First-principles data

Calculations on Al8Se5S3 (space group P3m1, trigonal) (in the unit cell of Ga8Se5S3) with PBE+D3(BJ) yield a directional harmonic mean hole mass ⟨1/mh*⟩⁻¹ of 0.445 mₑ.
With PBEsol+U, we obtain for a sheet of MgSn3O4 (remark: doubtful) a directional harmonic mean hole mass ⟨1/mh*⟩⁻¹ of 6.926 mₑ.
Calculations on TiHfN2 (space group P4/mmm, tetragonal) (+1.5% biaxial strain parallel to (001)) with DFT-PBEsol (remark: without LO-TO splitting) yield a highest phonon wavenumber at q = 0 (without LO–TO splitting) of 589 cm^-1.
With DFT (r2SCAN), we obtain for NbBiLi2O6 (space group Fm-3m, cubic) an electron effective mass m* of 0.27 mₑ.
In the lab, MoSSe (P3m1) shows a band gap of 1.96 eV (film, 1 layer, 13 K, scanning tunnelling spectroscopy). With DFT (LDA), we obtain for bulk Janus 3R-MoSSe a computed bandgap energy of 0.62 eV.
Calculations on AlIn2ScO6 (space group P-6m2, hexagonal) with DFT (r2SCAN) yield a computed bandgap energy of 2.86 eV.
With SCAN, we obtain for PtZrS4 (space group C2/m, monoclinic) (+1.6% [001] uniaxial strain) a directional harmonic mean hole mass ⟨1/mh*⟩⁻¹ of 0.796 mₑ.
With DFT-PBE, we obtain for ZnCdO2 (space group R3m, rhombohedral) (-1% biaxial strain parallel to (0001)) an out-of-plane strain ε⊥ for the (0001) orientation of 0.833 %.